ottemannite Sn2S3 (Pnma)
functional: optB88-vdW
V/N: 24.2 Å³ per atom
expt.: volume = 23.34 Å³/atom (diffraction)